Simulation summary

| crystal | space group | functional | remark | result | lab value |
|---|---|---|---|---|---|
| ferric vanadate (FeVO4) | P-1 | r2SCAN+U+rVV10 | - | calculated volume deformation potential of the minimum direct band gap -0.55 eV; logarithmic volume derivative of the magnetic moment 0.06; B 86.2 GPa | FeVO4 (P2/c): bulk modulus 174 GPa (high-pressure powder XRD) |
| ZrTaO4 | I41md | r2SCAN | - | calculated volume deformation potential of the minimum direct band gap 2.47 eV; logarithmic volume derivative of the magnetic moment 0.36; B 224 GPa | - |
| Ba2AgF8 (barium silver fluoride) | Immm | r2SCAN | - | calculated volume deformation potential of the minimum direct band gap 1.33 eV; logarithmic volume derivative of the magnetic moment 0.10; B 46.8 GPa | - |
| ZnNiF5 (zinc nickel fluoride) | C2/c | r2SCAN+U | - | calculated volume deformation potential of the minimum direct band gap -0.86 eV; logarithmic volume derivative of the magnetic moment 0.60; B 78.9 GPa | - |
| Ba2O2Sb2Se3 | C2/m | r2SCAN+rVV10 | - | calculated volume deformation potential of the minimum direct band gap 0.45 eV; B 38.8 GPa | - |
| ZnFeSnO4 (zinc iron tin oxide) | P4_122 | r2SCAN+U | - | calculated volume deformation potential of the minimum direct band gap -1.40 eV; logarithmic volume derivative of the magnetic moment 0.03; B 158 GPa | - |
| LaBO3 | P-1 | r2SCAN | - | calculated volume deformation potential of the minimum direct band gap -6.55 eV; B 76.3 GPa | - |
| BaP (barium phosphide) | P-62m | r2SCAN+rVV10 | - | calculated volume deformation potential of the minimum direct band gap 0.76 eV; B 41.2 GPa | - |
| Cl2FTb | C2/c | r2SCAN | 4f levels left out | calculated volume deformation potential of the minimum direct band gap -0.04 eV; B 60.1 GPa | - |
| C6H8Br2HgN2 | P-1 | r2SCAN+rVV10 | - | calculated volume deformation potential of the minimum direct band gap 1.04 eV; B 11.8 GPa | - |
| RbZn4(BO3)3 | P2/c | r2SCAN | - | calculated volume deformation potential of the minimum direct band gap -1.65 eV; B 53.6 GPa | - |
| TiSn4O10 | P-1 | r2SCAN | - | calculated volume deformation potential of the minimum direct band gap -9.29 eV; B 208 GPa | - |
| Bi3HfNbO9 (bismuth hafnium niobium oxide) | P2_1 | r2SCAN | - | calculated volume deformation potential of the minimum direct band gap -1.84 eV; B 70.0 GPa | - |
| ordered MgTe0.75S0.25 | Pmm2 | r2SCAN+rVV10 | - | calculated volume deformation potential of the minimum direct band gap -0.78 eV; B 42.5 GPa | - |
| BH12N4Na | Cc | r2SCAN | - | calculated volume deformation potential of the minimum direct band gap -0.25 eV; B 13.1 GPa | - |
| AuSbSe | C2/c | r2SCAN+rVV10 | - | calculated volume deformation potential of the minimum direct band gap 2.00 eV; B 38.4 GPa | - |
| ludwigite-type BGaNi2O5 | - | r2SCAN+U | - | calculated volume deformation potential of the minimum direct band gap -0.14 eV; logarithmic volume derivative of the magnetic moment 0.02; B 196 GPa | - |
| magnesium germanium phosphide (MgGeP2) | P-4m2 | r2SCAN | - | calculated volume deformation potential of the minimum direct band gap -3.96 eV; B 71.2 GPa | - |
| Ba3InIrO9Ru | P6_3mc | r2SCAN | - | calculated volume deformation potential of the minimum direct band gap -1.13 eV; logarithmic volume derivative of the magnetic moment 2.34; B 128 GPa | - |
| brannerite-type copper metavanadate | C2/m | r2SCAN | - | calculated volume deformation potential of the minimum direct band gap 0.47 eV; logarithmic volume derivative of the magnetic moment 0.17; B 26.3 GPa | - |
| Ba2MgBi2 intermetallic | Cmc2_1 | r2SCAN+rVV10 | - | calculated volume deformation potential of the minimum direct band gap -2.38 eV; B 28.7 GPa | - |
| B2Cu2O6Zn | P2_1/c | r2SCAN | - | calculated volume deformation potential of the minimum direct band gap 0.40 eV; logarithmic volume derivative of the magnetic moment 0.15; B 39.4 GPa | - |
| TiOF2 | C2221 | r2SCAN+rVV10 | - | calculated volume deformation potential of the minimum direct band gap -1.08 eV; B 48.9 GPa | - |
| Rb2Ni(H2P2O7)2·2H2O | P-1 | r2SCAN+U | - | calculated volume deformation potential of the minimum direct band gap -0.79 eV; logarithmic volume derivative of the magnetic moment -0.02; B 22.9 GPa | - |